First-principles data

Formula & Symmetry & Case & expt. & Method & Remark & Result \\
\hline
Fe2PtPd & P4/mmm, #123 & in the ferromagnetic phase & - & GGA-PBE & - & unit-cell parameter a 2.719 Å; c-axis length 7.529 Å; mass density 12.33 g cm⁻³; mean nearest-neighbour distance 2.690 Å \\
InAl2P2As & P3m1 & - & - & SevenNet-l3i5 (machine-learned potential) & - & heat of formation -0.44 eV atom⁻¹ \\
h-BN & P63/mmc & - & volume = 9.04 Å³/atom (diffraction) & GFN1-xTB (tight binding) & - & volume 9.2 Å^3/atom \\
ordered In0.5Ga0.5Se & R3m, #160 & under biaxial strain of -2.4% in the (0001) plane & - & PBE+D3(BJ) & - & volume 25.8 Å^3/atom \\
Ba2CuO2Te & P4/mmm, #123 & uniaxial strain ∥ [001]: +1%, transverse dimensions constant & - & GGA-PBE & - & mean nearest-neighbour distance 2.569 Å; shortest Ba–neighbor distance in the first coordination shell 2.756 Å; maximum first-shell bond length around barium 2.756 Å \\
SrSe2 & I4/mmm, #139 & - & - & PBE+D3(BJ) & - & lowest ω_opt(Γ) (< 0 if imaginary) 38.34 cm⁻¹ \\
Cd3ZnS2Se2 & P3m1, #156 & - & - & LDA (VWN) & - & computed VBM–CBM gap 0.47 eV \\
Fe2PtNi & Cmmm, #65 & under biaxial strain of -3% in the (010) plane & - & GGA-PBEsol & - & unit-cell parameter a 4.983 Å; lattice parameter b 7.544 Å; c-axis length 2.534 Å; mass density 12.74 g cm⁻³; mean nearest-neighbour distance 2.491 Å; shortest Fe–neighbor distance in the first coordination shell 2.491 Å \\
In2NAs & R3m, #160 & - & - & GGA-PBE & - & volume 22.3 Å^3/atom \\
Fe13Sn3 & Pm-3m, #221 & - & - & SevenNet-0 (machine-learned potential) & - & volume 13.3 Å^3/atom \\
Ru3RhAl4 & Im-3m, #229 & - & - & RPBE & - & DOS within ~0.2 eV of EF 0.712 states/eV per atom \\
Cu2NbN2Br & P-6m2, #187 & - & - & LDA & - & computed VBM–CBM gap 0.00 eV \\
HfGeSi2O8 & Pmmm, #47 & - & - & GGA-PBE & - & orientationally averaged effective hole mass (harmonic average) 1.826 m_e \\
Li2BiNbO6 & P4/m, #83 & - & - & GGA-PBEsol & without LO-TO splitting & highest-frequency Γ mode without LO–TO splitting 787 cm⁻¹ \\
Ta6NbC7 & R-3m, #166 & under biaxial strain of +1% in the (0001) plane & - & PET-MAD-S 1.6 (machine-learned potential) & - & volume 11.2 Å^3/atom \\
Ge8SiC & Imm2, #44 & - & - & PET-OMat-S (machine-learned potential) & - & lowest ω_opt(Γ) (< 0 if imaginary) 62.10 cm⁻¹ \\